First-principles data

According to PW91, Mn2 O3 S3 Y2 (space group P-4m2) (remark: doubtful: it includes the strain energy of another functional's geometry) has a ΔH_f of -1.82 eV atom⁻¹.

According to PET-MAD-S 1.6 (machine-learned potential), Ba2LaCu3O7 (space group Pmmm) has a V/N of 13.7 A^3/atom.

At the SevenNet-0 (machine-learned potential) level, tetragonal barium titanate (uniaxial strain ε = -2% along [001]) shows a ΔE vs. the undeformed cell of 0.893 meV per atom and a uniaxial tensile stress (negative in compression) of -1.076 GPa.

According to DFT (PBEsol), HfV4C3 (space group P63/mmc) (+2% uniaxial strain along [0001]) has a V/N of 11.1 A^3/atom.

At the CHGNet 0.3.0 (machine-learned potential) level, lithium niobite (LiNbO2) (space group P63/mmc) ([0001] axis strained by -3.6%, remaining dimensions unchanged) shows a ΔE vs. the undeformed cell of 5.336 meV per atom and a uniaxial tensile stress (negative in compression) of -4.884 GPa.

At the optB88-vdW level, SnPbSi4Ge6 (space group Pm) shows a V/N of 25.5 A^3/atom.

At the DFT (PBE) level, Al2 B1 Ga3 N6 (space group P3m1) shows a theoretical energy band gap of 2.65 eV.

According to DFT (PBEsol), L21 MnCo2Si (P = 5 GPa) has an a of 5.524 Å, a volumetric mass density of 7.918 g/cm³, a mean NN distance of 2.392 Å, a shortest Mn nearest-neighbour distance of 2.392 Å, a maximum first-shell bond length around manganese of 2.392 Å and a volume strain ε_V of -1.934 %. As measured, MnCo2Si (Fm-3m) at ambient pressure has a = 5.654 Å (bulk).

At the DFT (PBEsol) level, Ga1 N4 Sc3 (space group Pm) shows a V/N of 12.7 A^3/atom.

At the DFT-LDA level, Pb5ZnS5Se (space group P2) shows a V/N of 24.5 A^3/atom.

At the vdW-DF-C09 level, Ag2 Cu4 Ni1 (space group I4mm) (ε_biax = -3% in the (001) plane) shows a N(E) within ~0.2 eV of E_F of 0.359 states/eV per atom.

At the DFT (PBE) level, Co1 Mn2 O3 (space group P-3m1) shows a volumetric mass density of 5.754 g/cm³, a mean NN distance of 2.180 Å, an a of 3.123 Å, a cell length c of 7.408 Å and a ⟨d⟩ from the Co site to its 6 NNs of 2.170 Å.

According to PET-MAD-S 1.6 (machine-learned potential), hcp titanium (ε_biax = +1.6% in the (0001) plane) has a V/N of 17.8 A^3/atom. Experimentally, unstrained Ti (P63/mmc) has a volume of 17.66 Å³/atom (diffraction).

At the DFT (PBEsol) level, Cd2 S1 Te3 Zn2 (space group Cm) (same cell size and shape as Mg2Zn2STe3) shows a mean NN distance of 2.528 Å and a ⟨d⟩ from the Cd site to its 4 NNs of 2.705 Å.

At the SevenNet-l3i5 (machine-learned potential) level, Cd1 Mg2 O4 Zn1 (space group P4/mmm) (ε_biax = -1.5% in the (001) plane) (remark: without LO-TO splitting) shows a highest optical phonon frequency at Γ of 572 1/cm.

At the HSE06@PBE level, LiNbO3-type zinc metagermanate (space group R3c) (ε_biax = +1% in the (10-10) plane) shows a theoretical direct band gap of 2.866 eV.

At the HSE06 hybrid DFT level, Zn2SnGeO6 (space group R3) (at 4 GPa) shows a theoretical direct band gap of 3.971 eV.

According to r2SCAN meta-GGA, w-boron nitride (remark: without LO-TO splitting) has a highest optical phonon frequency at Γ of 1143 1/cm. Measurements on BN (hexagonal, AA' stacking, P63/mmc) find a highest zone-centre phonon of 1367 cm⁻¹ (infrared spectroscopy).

According to optB86b-vdW, Re1 S4 W1 (space group P-3m1) (remark: doubtful) has a N(E) within ~0.4 eV of E_F of 0.466 states/eV per atom.

At the DFT (PBEsol) level, Al2 La1 Lu1 O6 (space group I-42m) (ε_biax = +2% in the (001) plane) shows a theoretical energy band gap of 4.01 eV.

According to PET-OMAD-S (machine-learned potential), 3C-germanium carbide (uniaxial strain ε = +1.2% along [111]) has a lowest Γ-point phonon frequency excluding acoustic modes (imaginary reported as negative) of 640.9 1/cm.

According to DFT (PBE), BaSrVSnO6 (space group P3m1) has a largest local magnetic moment (spin contribution) of 0.933 Bohr magnetons.

At the DFT (PBEsol) level, Ag1 Au1 Se1 (space group Fddd) (same cell size and shape as AgAuTe) shows a N(E) within ~0.4 eV of E_F of 0.054 states/eV per atom.

At the DFT (PBE) level, tungsten (W) shows a N(E) within ~0.2 eV of E_F of 0.448 states/eV per atom, a mean Fermi velocity ⟨v_F⟩ of 7.999 10⁵ m/s, a G_Hill of 149.3 GPa, an E_Hill of 385.0 GPa, a C11 of 512.3 GPa and a C12 of 201.6 GPa. Experiment gives it a shear modulus of 161 GPa (approximate value), a Young's modulus of 410 GPa (wire), a C11 of 501 GPa (bcc, single crystal, 298 K) and a C12 of 203 GPa (cubic, single crystal, 298 K).